[DFT-r2SCAN] AuCs2I7 (space group I4/mmm): total magnetic moment per atom = 0.00 Bohr magnetons per atom
[r2SCANh] AgAuO2 (space group P2_1/c): theoretical smallest valence-to-conduction band separation at the same k-point = 1.88 eV, theoretical band gap including spin-orbit coupling = 1.59 eV, ρ_calc = 9.72 g/cm3, decomposition energy ΔE_d (compound minus competing phases) = -63 meV atom⁻¹
[DFT-PBE] Ag2FeO4 (space group Fddd): largest local moment = 1.00 Bohr magnetons, μ_0M_s = 0.00 T, absolute value of the spin polarization at E_F = 0.0 %, ferromagnetic stabilization energy relative to the lowest competing magnetic order = -29 meV per magnetic atom
[DFT-PBEsol] Sc2Ir5AlB2 (space group P4/mbm), compare: elements: band gap calculated with the PBEsol functional = 0.00 eV
[DFT-r2SCAN] Eu2Nb2O10Zr (space group I4_1/a): formation energy from the elements = -3.25 eV/atom
[r2SCAN+rVV10] Li3LaI6 (space group Amm2): average volume per atom = 33.9 Å³/atom
[DFT-r2SCAN] Os2SiZr (space group Fm-3m): average volume per atom = 15.1 Å³/atom
[r2SCAN+rVV10] Br7Rh3Te (space group P3m1): formation energy from the elements = -0.55 eV/atom
[r2SCAN+rVV10] Ac2Cs2PbS5 (space group R3m): ρ_calc = 5.46 g/cm3, decomposition energy ΔE_d (compound minus competing phases) = 16 meV atom⁻¹, cohesion energy = 4.64 eV/atom
[DFT-r2SCAN] half-Heusler CoNbSn: shear modulus of elasticity = 86 GPa, Young's modulus (Y) = 220 GPa
[DFT-HSE06] Li2S (space group P6_3/mmc): total magnetic moment per atom = 0.00 Bohr magnetons per atom
[r2SCAN+rVV10] As2CrCs2 (space group Amm2): formation energy from the elements = -0.54 eV/atom
[DD-r2SCANH with spin-orbit coupling] RbS5ScZn3 (space group R3m): theoretical band gap = 3.29 eV
[DFT-PBE] BIr2Y (space group P6_222): formation energy from the elements = -0.68 eV/atom
[DFT-r2SCAN] Ba3O5Ti (space group I4/mcm): ρ_calc = 5.64 g/cm3, decomposition energy ΔE_d (compound minus competing phases) = -7 meV atom⁻¹, cohesion energy = 5.95 eV/atom
[r2SCAN+rVV10] CoMnS2 (space group I-42d): formation energy from the elements = -0.79 eV/atom
[r2SCAN+U] NaAg2FeF6 (space group Fm-3m): average volume per atom = 13.3 Å³/atom
[PBEsol+DMFT at 600 K, paramagnetic] rutile F2Mn, double counting: following, kelvin: 600: gap in the paramagnetic DMFT spectral function = 5.9 eV, maximum persistent local moment μ_loc (one Cartesian component, paramagnetic DMFT) = 4.9 Bohr magnetons, largest unscreened (instantaneous) local moment along one axis within DMFT = 4.93 Bohr magnetons [experiment: F2Mn (rutile, P42/mnm): band gap 9.0 eV]
[an optimally tuned hybrid (PBE-based, with a spin-orbit correction)] BaHg(CO3)2 (space group P21/c): offset of the lowest direct gap above the band gap, calculated with the optimally tuned hybrid = 0.23 eV
[DFT-r2SCAN] NbVW2 (space group Fm-3m): bulk modulus K = 248 GPa
[r2SCAN+D4] (SO2)(SOF2) (space group P1): average volume per atom = 17.2 Å³/atom
[r2SCAN+rVV10] NaBaBi (space group Pnma): average volume per atom = 36.1 Å³/atom [experiment: NaBaBi (P-62m): volume 36.16 Å³/atom (diffraction)]
[r2SCAN+U] CdMnO6Si2 (space group C2): largest local moment = 4.25 Bohr magnetons, μ_0M_s = 0.00 T, ferromagnetic stabilization energy relative to the lowest competing magnetic order = -12 meV per magnetic atom
[r2SCAN linear response, Monte Carlo] HgMn4Te4 (space group I4/mmm), transition: Néel: antiferromagnetic ordering temperature T_N from linear-response exchange parameters = 327 K